formula, space group, case, theory, result, experimental value
CdZnSe2, P3m1, "(11-20) surface, 6.2 Å film", PW91, calculated lowest direct bandgap 1.975 eV, "bulk CdZnSe2 (alloy, F-43m): band gap 2.1 eV (experimental value quoted from Adachi's 2009 compilation)"
romarchite (OSn), -, "free-standing 2D crystal, 4 layers", PBE+D3(BJ), ionisation energy 4.19 eV, "OSn (P4/nmm): ionisation energy 4.65 eV (film, p-type, measured in air, photoelectron spectroscopy in air)"